{"compound": "KMoO8S2", "space_group": "P-3", "method": "r²SCAN + SOC", "magnetization due to electron spin [T]": 0.21}
{"compound": "alpha-Fe5LiO8", "method": "r²SCAN + SOC", "magnetization due to electron spin [T]": 0.40, "expt.": "saturation magnetisation 0.39 T (saturation)"}
{"compound": "Fe3Sn", "space_group": "Pm-3m", "method": "r²SCAN + SOC", "magnetization due to electron spin [T]": 1.65, "expt.": "Fe3Sn (P63/mmc): saturation magnetisation 1.48 T (300 K)"}
{"compound": "Rh2SnY", "space_group": "Fm-3m", "method": "r²SCAN + SOC", "magnetization due to electron spin [T]": 0.13}
{"compound": "MnFe3As4", "space_group": "Pm", "method": "r²SCAN + SOC", "magnetization due to electron spin [T]": 0.10}
{"compound": "FeRuTa2", "space_group": "Fm-3m", "method": "r²SCAN + SOC", "magnetization due to electron spin [T]": 0.32}
{"compound": "Co5Ga4Ge", "space_group": "P4/mmm", "method": "r²SCAN + SOC", "magnetization due to electron spin [T]": 0.11}
{"compound": "AlCrTa6", "space_group": "Pm-3", "method": "r²SCAN + SOC", "magnetization due to electron spin [T]": 0.11}
{"compound": "Co2HfMn", "space_group": "Fm-3m", "method": "r²SCAN + SOC", "magnetization due to electron spin [T]": 1.08}
{"compound": "CoMn2S4", "space_group": "Fd-3m", "method": "r²SCAN + SOC", "magnetization due to electron spin [T]": 0.48}
{"compound": "ZnCr2Te4", "space_group": "Fd-3m", "method": "r²SCAN + SOC", "magnetization due to electron spin [T]": 0.38}
{"compound": "F6InV", "space_group": "P-31c", "method": "r²SCAN + SOC", "magnetization due to electron spin [T]": 0.22}
{"compound": "VRhGa2", "space_group": "Fm-3m", "method": "r²SCAN + SOC", "magnetization due to electron spin [T]": 0.54}
{"compound": "quaternary Heusler CoFeMnSi", "method": "r²SCAN + SOC", "magnetization due to electron spin [T]": 1.08, "expt.": "saturation moment per atom 0.8825 μB (single crystal, 50 K, magnetometry)"}
{"compound": "Fe2Ge", "space_group": "Pnma", "method": "r²SCAN + SOC", "magnetization due to electron spin [T]": 1.51}
{"compound": "FeNiAu2", "space_group": "P4mm", "method": "r²SCAN + SOC", "magnetization due to electron spin [T]": 0.78}
{"compound": "CaGd4ON4", "space_group": "I4/m", "method": "r²SCAN + SOC", "magnetization due to electron spin [T]": 2.15}
{"compound": "Ga3Mn2Ti3", "space_group": "P-62m", "method": "r²SCAN + SOC", "magnetization due to electron spin [T]": 0.33}
{"compound": "KNaSe3V", "space_group": "C2/c", "method": "r²SCAN + SOC", "magnetization due to electron spin [T]": 0.07}
{"compound": "CuS4V2", "space_group": "Fd-3m", "method": "r²SCAN + SOC", "magnetization due to electron spin [T]": 0.29}
{"compound": "Co4Mn3Ti", "space_group": "Im-3m", "method": "r²SCAN + SOC", "magnetization due to electron spin [T]": 1.60}
{"compound": "FeGa6La2", "space_group": "Fm-3m", "method": "r²SCAN + SOC", "magnetization due to electron spin [T]": 0.16}
{"compound": "Co3GeY2", "space_group": "R-3m", "method": "r²SCAN + SOC", "magnetization due to electron spin [T]": 0.44}
{"compound": "CrMnNi2", "space_group": "I-4m2", "method": "r²SCAN + SOC", "magnetization due to electron spin [T]": 0.25}
{"compound": "Mn9Co7", "space_group": "Pm-3m", "method": "r²SCAN + SOC", "magnetization due to electron spin [T]": 1.86}
{"compound": "tau-boride B6Co20Ti3", "method": "r²SCAN + SOC", "magnetization due to electron spin [T]": 0.96, "expt.": "B6Co20Ti3 (phase not stated): saturation moment per atom 0.469 μB (4.2 K, at 1.8 T)"}
{"compound": "Sc2CoCu", "space_group": "P4/mmm", "method": "r²SCAN + SOC", "magnetization due to electron spin [T]": 0.12}
{"compound": "NaGdMo2O8", "space_group": "I-4", "method": "r²SCAN + SOC", "magnetization due to electron spin [T]": 0.53}
{"compound": "F6MoTl2", "space_group": "P-3m1", "method": "r²SCAN + SOC", "magnetization due to electron spin [T]": 0.16}
{"compound": "Fe4GaNb", "space_group": "F-43m", "method": "r²SCAN + SOC", "magnetization due to electron spin [T]": 1.17}
{"compound": "MnNi3Zn2", "space_group": "P4/mmm", "method": "r²SCAN + SOC", "magnetization due to electron spin [T]": 0.85}
{"compound": "BrSeV", "space_group": "C2/m", "method": "r²SCAN + SOC", "magnetization due to electron spin [T]": 0.33}